| crystal | symmetry | system | measured | theory | remark | result |
|---|---|---|---|---|---|---|
| Zn2MgO3 | No. 157 | - | Zn2MgO3 (alloy, P63mc): band gap = 3.99 eV (film, optical transmission) | CAM-B3LYP | - | theoretical minimum direct band gap 6.394 eV |
| In2CaTe4 | No. 87 | - | - | hybrid DFT (HSE06) | - | theoretical minimum direct band gap 2.362 eV |
| Zn4CdMgTe6 | No. 156 | - | - | DFT (PBEsol) | - | K0 45 GPa |
| MgCa2Se3 | No. 164 | - | - | DFT (PBEsol) | - | K0 56 GPa |
| GaIn3P2Sb2 | No. 8 | at 1 GPa | - | SG4 | - | theoretical energy gap 0.00 eV |
| Sn3Si5GeC3 | Cm | - | - | DFT (PBEsol) | - | VRH shear modulus G 64.60 GPa; Hill-averaged Young's modulus 160.0 GPa; highest zone-center phonon frequency of the computed cell 709.7 cm⁻¹; energy relative to the composition-weighted average of SnGe2C and SnSi2C in their R3m forms 18.23 meV atom⁻¹; Hill-averaged Poisson ratio 0.238; HV (empirical estimate) 9.755 GPa |
| AlSr2BaO | No. 123 | - | - | SevenNet-0 (machine-learned potential) | - | enthalpy of formation -1.16 eV/atom |
| CaAl2Te4 | I422 | - | - | PET-OMAD-S (machine-learned potential) | - | C44 20.48 GPa; Hill-averaged Poisson ratio 0.268 |
| Li9BiSb2 | Immm | - | - | DFT (LDA) | doubtful | CBM effective mass 0.38 m0 |
| Co4YMg | No. 216 | - | - | hybrid DFT (HSE06) | - | enthalpy of formation -0.17 eV/atom |
| Au4PdY | No. 216 | - | - | hybrid DFT (HSE06) | without LO-TO splitting | ω_max(Γ) 235 cm⁻¹ |
| Zr4N3 | No. 166 | - | - | DFT (r2SCAN) | - | crystallographic density Dx 6.959 g cm⁻³; mean NN distance 2.284 angstrom; lattice parameter a 3.263 angstrom; unit cell dimension c 31.59 angstrom; average distance from the Zr site to its first coordination shell 2.294 angstrom |
| GaVF6 | No. 148 | - | - | TM | - | magnetic moment per atom 0.25 Bohr magnetons per atom |
| HfGe2SiO8 | No. 119 | - | - | rMGGAC | - | hole eff. mass (directional harmonic avg.) 2.368 m0 |
| Ca2SrBaSb2O | No. 107 | (001) plane strained biaxially by -2.4% | - | hybrid DFT (HSE06) | without LO-TO splitting | ω_max(Γ) 308 cm⁻¹ |
| AuAg3In2 | Pm | - | - | DFT (PBEsol) | - | lowest optical-branch frequency at the BZ center (negative for an imaginary mode) 53.10 cm⁻¹; λe-ph 0.350; conduction-electron mean free path at 300 K 13.46 nm |
| ScCaB4 | No. 191 | - | - | BEEF-vdW | - | volume 11.1 Å^3/atom |
| SnCs2Cl5Br | No. 107 | - | - | hybrid DFT (HSE06) | - | theoretical energy gap 3.56 eV |
| TiZr2S3H3Br3 | No. 8 | - | - | HSE06+D3 | - | crystallographic density Dx 4.564 g cm⁻³; mean NN distance 2.256 angstrom; lattice parameter a 5.991 angstrom; cell parameter along the b axis 10.38 angstrom; unit cell dimension c 6.955 angstrom; β (conventional cell) 106.6 deg |
| rock-salt BaPo | - | - | - | r2SCAN+D4 | - | volume 46.2 Å^3/atom |
| Mo8NbTa | No. 65 | - | - | DFT (PBEsol) | doubtful: it relaxed to a cell whose proportions differ from the given one's by over 8% | theoretical energy gap 0.00 eV |
| SrLuAgSe3 | Cmcm | - | - | DFT (r2SCAN) | - | lowest optical-branch frequency at the BZ center (negative for an imaginary mode) 37.64 cm⁻¹; direction-averaged optical dielectric constant 6.609; mean long-wavelength refractive index 2.571 |
| ZnCa4 | No. 139 | - | - | DFT (LDA) | - | density of states within about 0.4 eV of the Fermi energy 1.050 states/eV per atom |
| GaNbY | No. 129 | - | - | DFT (r2SCAN) | - | resistivity ρ at 300 K 26.8 micro-ohm cm |